DFT results

ordered ZnSiAs1.5P0.5 in C2, #5 by DD-RSH-CAM with spin-orbit coupling => calculated Eg^dir − Eg (DD-RSH-CAM) 0.00 eV
ordered In0.2Ga0.8N in I-4, #82 by hybrid DFT (HSE06) => calculated minimum direct band gap 2.35 eV, ρ_calc 6.36 g/cm^3, energy relative to the most stable decomposition products 46 meV per atom [expt.: In0.2Ga0.8N (alloy, P63mc): band gap 2.58 eV (film, 51 nm, band-edge photoluminescence peak)]
NOF3 in R3m, #160 by the Bethe-Salpeter equation for an X-ray absorption spectrum (on r2SCAN's bands) => σ_abs at the first O K-edge XAS peak (BSE) 5.20 Mb
Li8Ag4BiSb3 in P-43m by r2SCAN+rVV10 with the gap of HSE06, with independent particles => Im(ñ) of the film at 365 nm 2.54, n_film(365 nm) 4.18
Cu2MgGeO4 in P2/m, #10, temperature: 300 by Boltzmann equation in the hybrid HSE06 => average κL at 300 K (HSE06, BTE) 26.58 W m-1 K-1, lowest directional lattice thermal conductivity at 300 K from the Boltzmann transport equation with HSE06 16.25 W m-1 K-1, κL,max/κL,min at 300 K (HSE06, BTE) 2.62, mean relative phonon linewidth at 300 K (BTE, HSE06) 1.21 %, κC/(κP + κC) at 300 K (phonon BTE, HSE06) 1.11 %
rubidium tin antimonide (RbSnSb) in P63mc, #186 by hybrid DFT (HSE06) => calculated band gap Eg 0.64 eV
Ba(N3)F in P63/mmc, #194 by hybrid DFT (HSE06) (remark: without LO-TO splitting) => ω_max(Γ) 2281 1/cm
CsAlO2 in Cmce by DFT (r2SCAN) => calculated band gap Eg 4.60 eV
ordered K3Ta1.5Nb1.5O12B2 in P-62m, #189 by at 0 K, r2SCAN => largest linear electro-optic coefficient at constant strain 158.91 pm/V, clamped n³r along the optimal direction 1395.8 pm/V, maximum clamped EO figure of merit n³r/εr (εr in the field direction) 9.38 pm/V
Ag6Ge4Si6P12S in I-43m, #217 by DFT (r2SCAN) => calculated band gap Eg 1.10 eV
lanthanum tin oxide (La8Sn4O3) in P4mm, #99 by DFT (r2SCAN) (remark: the magnetic order is undecided) => magnetization M 0.08 Bohr magnetons per atom
TlBi3Te2I6 in C2 by r2SCAN+rVV10 => magnetization M 0.00 Bohr magnetons per atom
tin antimonide (Sn3Sb4) in R-3m, #166, (10-11) surface plane by r2SCAN+rVV10 => workfunction 4.43 eV
LaBiTh2O4 in P4/nmm by r2SCAN, harmonic => lowest zone-center optical phonon frequency from r2SCAN (imaginary modes shown as negative) 31 1/cm, r2SCAN wavenumber of the highest optical mode at Γ excluding the non-analytical term 575 1/cm, lowest r2SCAN vibrational frequency among modes that double the unit cell (negative for an imaginary mode) 14 1/cm, frequency of the leading phonon instability in r²SCAN (negative, 0 if no mode is unstable) 0 1/cm, highest phonon frequency calculated with r2SCAN 575 1/cm, mode-averaged phonon frequency ω_avg from the r2SCAN meta-GGA 238 1/cm
Ba2SrC4N2 in P21/c, #14 by hybrid DFT (HSE06) => calculated minimum direct band gap 3.18 eV
CoBO3 in Pbca by DFT (r2SCAN) => atomic volume 7.7 Å3/atom
ordered W0.5Mo0.5S2 in Pmmn, #59 by r2SCAN+rVV10 => ρ_calc 6.17 g/cm^3, energy relative to the most stable decomposition products 3 meV per atom, E_coh per atom 5.40 eV per atom
GeTeS2 in Pbcm, #57 by r2SCAN+rVV10 => variation of reflectance R with polarisation at 555 nm 42 points
β-Si3N4 in P63/m by hybrid DFT (HSE06) => ΔHf -1.19 eV per atom [expt.: formation enthalpy -828 kJ/mol (powder, 298.15 K, fluorine combustion calorimetry)]
Zn3CoS4 in I-42m, temperature: 300, mass of: Co, mass: 112.4 by Boltzmann equation in r2SCAN, with Co's mass set to 112.4 => average phonon linewidth-to-frequency ratio at 300 K from the r2SCAN Boltzmann transport equation with the mass of one element modified 1.16 %, relative coherence contribution to the lattice thermal conductivity at 300 K (BTE, r2SCAN, one element's mass changed) 0.34 %, four-phonon contribution to the total scattering rate of heat-carrying phonons at 300 K with one element's mass modified (BTE, r2SCAN) 22.5 %, phonon mean free path at 50% cumulative lattice thermal conductivity at 300 K (BTE, r2SCAN, one element's mass changed) 418.9 nm
ScMgAl2 intermetallic in P3m1, #156, (10-11) surface plane by r2SCAN+rVV10 => surface energy per unit area 1.29 J m⁻²
titanium molybdenum carbide (Ti2MoC2) in C2/m, #12 by r2SCAN with the coupling to phonons => r2SCAN Sommerfeld coefficient 9.21 mJ/(mol K²)
Hg2PoSe in Cmmm, (010) surface by r2SCAN+rVV10 => workfunction 4.83 eV
InGaHf3N3SeCl in P-3, #147 by r2SCAN+rVV10 => ρ_calc 8.34 g/cm^3, energy relative to the most stable decomposition products 43 meV per atom, E_coh per atom 6.01 eV per atom, D(EF) 0.11 per eV per atom